Calculated properties

crystal  symmetry  case  method  remark  result  lab value
GeSb2S4  -  sheet  HSE06 hybrid DFT  -  calculated smallest valence-to-conduction band gap at the same k-point 0.636 eV  -
Al2Ga3Cr  No. 167  -  DFT (PBE)  -  lattice constant a 4.979 angstrom; lattice constant c 25.35 angstrom  -
Al2Co3GeO8  No. 44  uniaxially strained by -1.5% along [100]  DFT (PBEsol)  -  longest Ge–X distance (X = first-shell neighbor) 1.845 angstrom; mean transverse strain ε_trans 0.405 %  -
Zr3CN2  No. 12  C2/m ordering, 50% unlike pairs  r2SCAN meta-GGA  -  average DOS within approximately ±0.4 eV of the Fermi level 0.266 states/eV per atom  -
ordered MoS0.25Se1.25Te0.5  No. 156  P3m1 ordering, 12% unlike pairs  PBE+D3(BJ)  -  lattice constant a 3.315 angstrom; lattice constant c 25.75 angstrom; theoretical density 7.224 g/cc; average nearest-neighbor distance 2.542 angstrom  -
ordered NbAs0.5P0.5  No. 44  +1% strain along the [100] axis, no transverse cell relaxation  MACE-MPA-0 (machine-learned potential)  without LO-TO splitting  maximum zone-center phonon frequency (no LO-TO splitting) 281 cm^-1  -
B2 RuAl  Pm-3m  on the lattice of RuGa  DFT (PBEsol)  -  calculated band gap 0.0 eV  unstrained RuAl (Pm-3m): band gap = 0 eV (metallic, no gap)
InZr2B  No. 194  -  DFT-LDA  -  volume 19 Å3/atom  -
InLuN2  No. 156  -  DFT (PBEsol)  -  average electron effective mass 0.14 m_e  -
Se  C2/m  at 1.5 GPa  PBE+D3(BJ)  -  theoretical density 6.081 g/cc; average nearest-neighbor distance 2.659 angstrom; smallest separation between any selenium atom and another atom 2.645 angstrom  Se (P3121) at ambient pressure: density = 4.809 g/cm³ (299 K)
Ni5PtSi3  No. 38  (001) biaxial strain, ε = +2.4%  DFT (PBEsol)  -  theoretical density 8.947 g/cc; average nearest-neighbor distance 2.286 angstrom; strain perpendicular to the (001) plane -2.672 %  -
TiN  -  lattice parameters set to ScN values  DFT (PBE)  -  average nearest-neighbor distance 2.259 angstrom; mean Ti-site bond distance (CN = 6) 2.259 angstrom  -
CuAu-ordered Ga0.5Al0.5N  No. 115  -  SCAN  -  calculated band gap 3.3 eV  -
SnCsClI2  No. 47  uniaxially strained by -0.5% along [010]  DFT (PBE)  -  longest Cl–X distance (X = first-shell neighbor) 2.753 angstrom  -
Cr2Ti2Bi2O11  No. 12  -  PBE+U  -  calculated band gap on the k-point mesh, which may exceed the true gap (0 if below 0.1 eV) 0.00 eV  -
LiCl  No. 139  -  PET-MAD-S 1.6 (machine-learned potential)  doubtful: it includes the strain energy of another functional's geometry  ΔEf -2.0 eV per atom  LiCl (cubic, Fm-3m): formation enthalpy = -408.8 kJ/mol (298 K)
RuRhNi  I4mm  -  PET-OMat-S (machine-learned potential)  -  ΔEf 0.1 eV per atom  -
Ga2InSb3  No. 119  -  MACE-MPA-0 (machine-learned potential)  -  volume 32 Å3/atom  -
H4MgZnO4  C2/m  on the lattice of H4MgCdO4  PBE+D3(BJ)  -  average nearest-neighbor distance 1.213 angstrom; mean Zn-site bond distance (CN = 6) 2.202 angstrom  -
GeC2O6  No. 21  -  MACE-MPA-0 (machine-learned potential)  -  ΔEf -1.1 eV per atom  -
TaTi2  No. 156  -  DFT-LDA  -  average DOS within approximately ±0.4 eV of the Fermi level 1.593 states/eV per atom  -
PtSrSb  No. 187  -  PET-OMat-S (machine-learned potential)  -  volume 28 Å3/atom  -
PdTiGe  No. 189  (0001) biaxial strain, ε = -3%  SevenNet-0 (machine-learned potential)  -  strain energy 11.06 meV atom⁻¹; average in-plane stress (tensile positive) -4.214 GPa  -
ordered AlSb0.75As0.25  No. 215  -  PET-OMAD-S (machine-learned potential)  without LO-TO splitting  maximum zone-center phonon frequency (no LO-TO splitting) 350 cm^-1  -